## Cd3Ni2InO6 (C2/m, monoclinic)
r2SCAN results
volume: 11.8 Å³/atom

## BeFeSiO4 (R-3, rhombohedral)
r2SCAN+U, at 300 K with vibrations results
volume at 300 K with vibrations by r2SCAN+U: 10.66 Å³ per atom

## CaHfTeO6 (P312, trigonal), temperature: 300
Boltzmann equation in r2SCAN results
mean lattice thermal conductivity in r2SCAN at 300 K: 6 W/(m K)
lattice thermal conductivity in its worst direction at 300 K by the Boltzmann equation in r2SCAN: 3.36 W/(m K)
ratio of the best direction's lattice thermal conductivity to the worst's at 300 K by the Boltzmann equation in r2SCAN: 2.16
mean width of the phonons, as a share of their frequency, at 300 K by the Boltzmann equation in r2SCAN: 1.32 %
share of the lattice thermal conductivity that is tunnelling between modes at 300 K by the Boltzmann equation in r2SCAN: 2.67 %

## Li2LaScMg2Sb4 (P-3m1, trigonal), temperature: 300, bands: hse06
Boltzmann transport at a constant relaxation time (r2SCAN's bands fitted to HSE06's, with spin-orbit coupling) results
Seebeck coefficient without doping at 300 K: -38 μV/K

## BiPo2Te3 (Cmcm, orthorhombic)
r2SCAN, intrinsic part, bands filled at 300 K results
spin Hall conductivity in r2SCAN: 356 ħ/e S/cm
spin Hall conductivity in r2SCAN with the spin along its own flow: 271 ħ/e S/cm

## BaTiO3 (Cmc21)
r2SCAN, of the electrons alone, at long wavelengths results
birefringence: 0.114
refractive index: 2.272
measured: BaTiO3 (P4mm): size of the birefringence = 0.097 (single crystal, at 450 nm), refractive index = 2.49 (at 514 nm)

## Mg2Zr3C2O3 (P3m1, trigonal)
r2SCAN results
magnetic moment: 0.00 μB/atom

## Al3AsS6 (P63, hexagonal)
r2SCAN results
reflectance at 58.4 nm by TDDFT: 7.1 %
reflectance at 30.4 nm by TDDFT: 0.18 %
depth of absorption at 58.4 nm by TDDFT: 24.4 nm
depth of absorption at 30.4 nm by TDDFT: 198.7 nm

## Zn3InAlO6 (R3m)
r2SCAN results
largest acousto-optic figure of merit for longitudinal sound: 1.44 10⁻¹⁵ s³/kg
largest Brillouin figure n⁷p²/ρv: 28.8 10⁻⁹ m² s/kg
change of the mean refractive index with pressure: -2.45 10⁻³ per GPa
largest stress-optic coefficient: 5.07 per TPa

## BaLaSbSe (R3m, rhombohedral), (10-17)-oriented surface
r2SCAN results
surface energy: 0.58 J/m2

## CsMoBr4 (R3m, rhombohedral)
r2SCAN results
bulk modulus: 10 GPa

## LiAlW2N4 (P-3m1, trigonal)
r2SCAN results
magnetic moment: 0.00 μB/atom

## hR24-WB3
r2SCAN results
formation energy: -0.31 eV/atom

## Cu2SiSe3 (Cc)
r2SCANh results
electronic permittivity: 8.55
lowest optical vibration at Γ: 53 cm⁻¹
highest vibration at Γ, with the longitudinal shift: 462 cm⁻¹

## CaO (P63/mmc, hexagonal)
r2SCAN results
volume: 16.4 Å³/atom
measured: CaO (Fm-3m): volume = 13.92 Å³/atom (300 K, diffraction)

## BIBO (BiB3O6), temperature: 300
HSE06 results
lattice thermal conductivity in its best direction at 300 K by the Boltzmann equation in HSE06: 7.33 W/(m K)
mean lattice thermal conductivity with one isotope of each element at 300 K by the Boltzmann equation in HSE06: 4.13 W/(m K)
share of the heat-carrying phonons' scattering that is by four-phonon collisions at 300 K by the Boltzmann equation in HSE06: 24.7 %
free path beyond which half of the heat is carried at 300 K by the Boltzmann equation in HSE06: 14.0 nm
lattice thermal conductivity along a at 300 K by the Boltzmann equation in HSE06: 6.99 W/(m K)
lattice thermal conductivity along b at 300 K by the Boltzmann equation in HSE06: 3.39 W/(m K)